| crystal | space group | case | measured | method | remark | volume [A^3/atom] |
|---|---|---|---|---|---|---|
| As1 Te2 | C2/m | - | - | HSE06+D3 | - | 30.7 |
| Al4 Nb1 Pt2 W2 | C222 | 4 GPa | - | PBEsol | - | 15.1 |
| C3 Hf2 Ru2 | C2/m | +0.75% [001] uniaxial strain | - | SevenNet-l3i5 (machine-learned potential) | - | 12.6 |
| CuSn4 | P3121 | - | - | HSE06 | - | 24.4 |
| Ag1 P1 S1 | Pnma | 0.5 GPa | - | PBEsol | - | 19.9 |
| O1 S1 Sb1 | I4/mmm | - | - | r²SCAN | - | 17.4 |
| Cu1 Pt1 Sc1 Zn1 | F-43m | - | - | PET-OMat-S (machine-learned potential) | - | 15.7 |
| C7H5N | Pc | - | volume 10.72 Å³/atom (135 K, diffraction) | rVV10 | - | 10.2 |
| Br3 C1 F3 Si1 | C2/m | - | - | rVV10 | - | 22.8 |
| C1 P4 Si2 | Aea2 | - | - | PBEsol | - | 19.7 |
| Au3 Pd1 Zr2 | P4mm | - | - | PBEsol | - | 17.8 |
| O8 V2 W1 | Cmm2 | (001)-plane biaxial strain: +0.5% | - | PBEsol | - | 12.8 |
| B4 Co1 Fe1 Ni2 | Pm | - | - | MACE-MPA-0 (machine-learned potential) | - | 7.9 |
| Pt2 Se6 Zr1 | C2/m | - | - | rev-vdW-DF2 | - | 23.3 |
| Ag3 Co12 Pd1 | P-6m2 | - | - | MACE-MPA-0 (machine-learned potential) | - | 12.7 |
| C1 Ge5 Si10 | P3m1 | (0001)-plane biaxial strain: +2% | - | GFN1-xTB (tight binding) | - | 22.0 |
| C17H22B10 | P-1 | 1.5 GPa | C17H22B10 (P-1) at ambient pressure: volume 9.63 Å³/atom (293 K, diffraction) | optPBE-vdW | - | 8.5 |
| CaHfN2 | Pmmn | - | - | PBEsol | - | 15.4 |
| C1 La1 Os2 Zn2 | P4/mmm | - | - | HSE06 | - | 15.9 |
| Cs1 Cu1 F3 | P4/mbm | - | - | MACE-MPA-0 (machine-learned potential) | - | 18.2 |
| Al1 Lu2 Nb1 O7 | Cm | - | - | vdW-DF-cx | - | 14.1 |
| Ag2 Ir1 Sc4 Zn1 | R-3m | 8 GPa | - | PBEsol | - | 17.0 |
| C1 Cr2 La2 Si2 | I4/mmm | 2 GPa | - | LDA | - | 16.7 |
| Ge1 Sc2 Te1 | P3m1 | P3m1 chemical order, 38% hetero-pairs | - | MACE-MPA-0 (machine-learned potential) | - | 23.8 |
| Ag2 Ba1 Ge1 S1 Se3 | Cm | (010)-plane biaxial strain: +1.5% | - | PET-MAD-S 1.6 (machine-learned potential) | - | 26.6 |
| LuHBrI | P-3m1 | P-3m1 order with 25% unlike pairs | - | HSE06+D3 | - | 24.0 |
| Cu1 Ni2 Se6 | C2/m | +1% [010] uniaxial strain | - | r²SCAN | doubtful: it relaxed to a cell whose proportions differ from the given one's by over 8% | 19.0 |
| kesterite CZTS | - | - | volume 20.02 Å³/atom (293 K, diffraction) | BEEF-vdW | - | 20.9 |
| Ca2MnI6 | R-3 | - | - | LDA | - | 34.9 |
| Mg2 O8 P2 Sr1 | R-3 | - | - | MACE-MPA-0 (machine-learned potential) | - | 11.8 |
| Ag2 Ba2 Se1 Te2 | C2/m | - | - | vdW-DF-cx | - | 32.3 |
| Lu1 Mo1 O4 | I41/amd | - | - | MACE-MPA-0 (machine-learned potential) | - | 14.2 |